compound	space group	system	method	remark	electron affinity [eV]	experimental value
orthorhombic ordered Sc₀.₆In₀.₄N(010) surface	Immm	film 9.1 angstroms in thickness	rev-vdW-DF2	-	2.99	-
alpha-GeTe(11-20) surface	R3m	film 12.5 angstroms in thickness	DFT-PBEsol	-	4.14	GeTe (R3m): electron affinity 4.2 eV (2e+20 carriers per cm³, from Al-Al2O3-GeTe junction, tunnelling)
anti-CdCl2-type Cs₂O(11-20) surface	-	film 10.3 angstroms in thickness	HSE06@PBE	-	1.25	Cs2O (R-3m): electron affinity 0.6 eV (approximate)
MgS	P63mc	(10-10) surface, 3.5 Å film	DFT-r2SCAN	-	3.37	-
orthorhombic ordered Sn₀.₅Si₀.₅O₂(010) surface	Cmmm	film 16.1 angstroms in thickness	HSE06@PBE	-	5.22	-
trigonal ordered InSe₀.₅S₀.₅	P-3m1	2D form, 1L	PBE+D3	doubtful	4.56	-
α-cristobalite SiO₂(001) surface	-	film 10.7 angstroms in thickness	DFT-HSE06	-	3.96	SiO2 (amorphous): electron affinity 0.9 eV (300 K, approximate)
orthorhombic Ta₂O₅(010) surface	Pmmn	film 13.1 angstroms in thickness	DFT-PBEsol	-	4.67	Ta2O5 (phase not stated): electron affinity 3.3 eV
Sb₈Se₆Te₅S	-	2D form	DFT-PBE	doubtful	3.97	-
rhombohedral AlH₃(11-20) surface	R-3c	film 9.0 angstroms in thickness	DFT-PBE	-	4.63	-
rock-salt CaTe(001) surface	Fm-3m	film 9.4 angstroms in thickness	DFT-HSE06	-	2.49	CaTe (Fm-3m): electron affinity 3.53 eV (temperature dependence of conductivity and thermionic emission)
rhombohedral Ti₂N₂ClBr	R3m	2D form, thickness of 3 layers	rSCAN	doubtful	5.38	-